{"compound": "WPtS₂Se₂", "space_group": "P3m1, No. 156", "method": "SevenNet-l3i5 (machine-learned potential)", "remark": "doubtful: it includes the strain energy of another functional's geometry", "ΔEf [eV/atom]": -0.34}
{"compound": "HfZr3C4", "space_group": "Pm-3m", "system": "+1% uniaxial strain along [111]", "method": "DFT (r2SCAN)", "atomic volume [Å³ per atom]": 13.0}
{"compound": "Cd4GeSiO8", "space_group": "P3m1", "method": "PBEsol+D3(BJ)", "ΔEf [eV/atom]": -1.59}
{"compound": "PtCo₃GeSi₃", "space_group": "R3, No. 146", "method": "PET-OMat-S (machine-learned potential)", "frequency of the lowest Γ-point optical mode (negative values denote imaginary frequencies) [1/cm]": 90.92}
{"compound": "ordered Hf₀.₅Zr₀.₅O₂", "space_group": "P4̄m2, No. 115", "method": "PET-OMAD-S (machine-learned potential)", "frequency of the lowest Γ-point optical mode (negative values denote imaginary frequencies) [1/cm]": 98.84}
{"compound": "rutile germania", "system": "under 3 GPa pressure", "method": "rigid-ion Morse (force field)", "remark": "without LO-TO splitting", "highest Γ-point phonon frequency [1/cm]": 989, "experiment": "GeO2 (rutile-type, P42/mnm) at ambient pressure: highest zone-centre phonon = 873 cm⁻¹ (300 K, micro-Raman spectroscopy)"}
{"compound": "Mg₂CdPAs", "space_group": "P3m1, No. 156", "method": "DFT-PBE", "remark": "without LO-TO splitting", "highest Γ-point phonon frequency [1/cm]": 288}
{"compound": "Al7GaN4P4", "space_group": "Pm", "method": "DFT-PBEsol", "atomic volume [Å³ per atom]": 14.9}
{"compound": "Ti₃N₂O₃", "space_group": "Cm, No. 8", "system": "biaxial ε∥ = +0.5%, (010) plane", "method": "DFT-PBE", "hole conductivity effective mass (directional harmonic mean) [m_e]": 1.007, "strain energy [meV per atom]": 0.414, "mean in-plane normal stress in the tension-positive convention [GPa]": 1.359}
{"compound": "ZrSi3C4", "space_group": "P3m1", "method": "HSE03", "calculated bandgap energy [eV]": 1.40}
{"compound": "HfZrCl8", "space_group": "P2", "method": "PBE+D3(BJ)", "remark": "doubtful", "hole conductivity effective mass (directional harmonic mean) [m_e]": 2.056}
{"compound": "Zr₃AlN", "space_group": "Cmcm, No. 63", "system": "biaxial ε∥ = -0.5%, (001) plane", "method": "DFT-PBE", "a [Å]": 3.352, "lattice parameter b [Å]": 11.51, "lattice constant c [Å]": 9.045, "ρ [g/cm^3]": 5.986, "average distance from each atom to its closest neighbor [Å]": 2.394, "shortest bond length from N to its first coordination sphere [Å]": 2.256, "experiment": "Zr3AlN (Cmcm): a = 3.369, b = 11.498, c = 8.982 Å (single crystal, single-crystal X-ray diffraction, on the paper's own axes)"}
{"compound": "zirconium diselenide", "space_group": "P2₁/c, No. 14", "method": "DFT-PBEsol", "remark": "doubtful: the gap is so narrow that the bands may be crossed or inverted", "calculated bandgap energy [eV]": 0.14, "experiment": "ZrSe2 (C6 (CdI2 type), P-3m1): optical gap = 1.2 eV (298 K)"}
{"compound": "TaIr₃O₈", "space_group": "Cmmm, No. 65", "system": "uniaxial strain ∥ [001]: -1.5%", "method": "DFT-PBE", "longest Ir–neighbour distance in the first coordination sphere [Å]": 2.078, "mean transverse strain ε_trans [%]": 0.602}
{"compound": "L11 PtCu", "method": "MEAM (force field)", "ΔE relative to Cmmm [meV per atom]": -126.0}
{"compound": "Be₃MgS₂Te₂", "space_group": "R3m, No. 160", "method": "MACE-MPA-0 (machine-learned potential)", "frequency of the lowest Γ-point optical mode (negative values denote imaginary frequencies) [1/cm]": 53.72}